Computed values

According to PBE, Li6CdZn in R-3m (-2.4% biaxial strain in the (0001) plane) has a DOS near E<sub>F</sub> (about ±0.2 eV) of 0.427 states/eV per atom.
According to HSE06@PBE, Ga<sub>2</sub>InN<sub>3</sub> in No. 164 has a calculated minimum vertical band gap of 2.062 eV.
At the HSE06@PBE level, InGa<sub>2</sub>AlP<sub>4</sub> in No. 115 (+4.5% axial strain along [001] at fixed cross-section) shows a calculated minimum vertical band gap of 1.953 eV.
At the PBEsol level, PdSi in P213 shows a V/N of 14.1 Å³/atom. Experiment gives PdSi (Pnma) a volume of 14.65 Å³/atom (diffraction).
According to PBE, MnPbSTe in No. 160 (remark: not the ground state) has a maximum local spin moment of 4.770 μB.
According to PBE, IrNi<sub>3</sub>Si<sub>4</sub> in No. 6 has a V/N of 12.9 Å³/atom.
At the MS2 level, Sn<sub>3</sub>SiC<sub>4</sub> in No. 215 ((001)-plane biaxial strain: +1%, cell clamped out of plane) (remark: doubtful: the k-points may have missed a band edge, or a crossing of bands) shows an electron band mass of 0.39 m0.
According to PBE+U, pyrophanite (MnTiO3) in R-3 (-4.5% biaxial strain in the (0001) plane) has a net magnetic moment μ of 0.00 Bohr magnetons per atom.
According to PBE, a two-dimensional crystal of HfTi<sub>2</sub>Se<sub>6</sub> (+2.4% in-plane uniaxial strain perpendicular to the shortest lattice vector) has a work function Φ of 5.23 eV.
According to LDA, In in No. 229 has a V/N of 24.9 Å³/atom. As measured, In (I4/mmm) has a volume of 25.49 Å³/atom (diffraction).
At the PET-OMat-S (machine-learned potential) level, Al<sub>2</sub>PAs in No. 156 shows an isotropic shear modulus μ (Hill approximation) of 43.17 GPa, a Young's modulus E in the Hill approximation of 108.5 GPa, an elastic stiffness constant C<sub>11</sub> of 139.1 GPa, an elastic stiffness constant C<sub>12</sub> of 45.60 GPa, an elastic stiffness constant C<sub>13</sub> of 36.76 GPa and an elastic stiffness constant C<sub>33</sub> of 150.4 GPa.
According to MACE-MPA-0 (machine-learned potential), LuYAl2O6 in P4/mmm has a bulk modulus B<sub>0</sub> of 197 GPa.
At the PBEsol level, chalcopyrite CdSnP<sub>2</sub> in No. 122 shows a bulk modulus B<sub>0</sub> of 65 GPa.
At the PBEsol level, AgVP2 in R-3m shows an avg. Fermi velocity v<sub>F</sub> of 3.105 10⁵ m/s.
At the rev-vdW-DF2 level, TaAsF in No. 156 (remark: doubtful; without LO-TO splitting) shows an ω<sub>max</sub>(Γ) of 433 cm-1.
According to PET-MAD-S 1.6+D3(BJ) (machine-learned potential), YSc2InN4 in P2/m (remark: without LO-TO splitting) has an ω<sub>max</sub>(Γ) of 628 cm-1.